First-principles data

YSc5Al4 (space group P4/mmm) was studied in HSE06, where its calculated energy gap equals 0.00 eV.
Within r2SCAN, LaAgZnSb2 (space group P3m1) is found to have a formation enthalpy of -0.62 eV/atom.
SrAgZnGa (space group R3m) was studied in PBEsol (remark: doubtful), where its c-axis unscreened plasma energy equals 3.069 eV and its (ρλ)_c equals 33.31 10⁻¹⁶ Ω m².
Within PET-MAD-S 1.6 (machine-learned potential), MgMo2S4 (space group Fd-3m) is found to have a softest optical mode frequency at q = 0 (negative if unstable) of -379.7 cm^-1.
NbZn2Al (space group P4/mmm) was studied in rMS-RPBEl, where its atomic volume equals 15.0 Å³/atom.
BaSr4N2Se2 (space group C2/m) was studied in r2SCAN, where its calculated density equals 4.532 g/cm^3, its mean distance to the closest neighbouring atom equals 2.673 Å, its unit-cell parameter a equals 14.18 Å, its b equals 5.226 Å, its cell angle beta (conventional cell) equals 124.6 deg and its average Se-site bond length (7 nearest neighbors) equals 3.222 Å.
Within PBEsol, MgZnCd2TeSe3 (space group Cm) is found to have an atomic volume of 27.6 Å³/atom.
Within r2SCAN, NiC2N2SeS (space group Cm) (remark: doubtful: it includes the strain energy of another functional's geometry) is found to have a formation enthalpy of 0.13 eV/atom.
LiMgSc2Pt2 (space group P-1) was studied in r2SCAN, where its atomic volume equals 17.8 Å³/atom.
Si4Ge3Sn (space group Pm) was studied in HSE06, where its softest optical mode frequency at q = 0 (negative if unstable) equals 55.35 cm^-1.
In3Ga2P4As (space group Imm2) (-1.5% biaxial strain in the (001) plane, other dimensions held) was studied in DD-r2SCANH, where its calculated energy gap equals 1.61 eV.
BaMnWO6 (space group P312) (+1% uniaxial strain along [11-20]) was studied in evGW@r2SCAN, where its calculated energy gap equals 4.56 eV.
In experiments on CuInSe2 (I-42d) at ambient pressure, the highest zone-centre phonon is 212 cm⁻¹ (unpolarised far-infrared reflectivity). Within vdW-DF2, CuInSe2 (space group Pm) (at 0.5 GPa) (remark: without LO-TO splitting) is found to have a highest Γ-point phonon frequency of 193 cm^-1.
MgCdSe2 (space group P4/mmm) was studied in vdW-DF3-opt2, where its softest optical mode frequency at q = 0 (negative if unstable) equals 45.66 cm^-1.
Within Tersoff (force field), zinc-blende ZnO (-0.8% biaxial strain in the (110) plane) is found to have a strain energy E_s of 0.717 meV/atom and an average in-plane stress (tensile positive) of -0.972 GPa.
Ga2Al3O8 (space group C2/m) (-1% biaxial strain in the (010) plane) was studied in PBEsol, where its atomic volume equals 9.6 Å³/atom.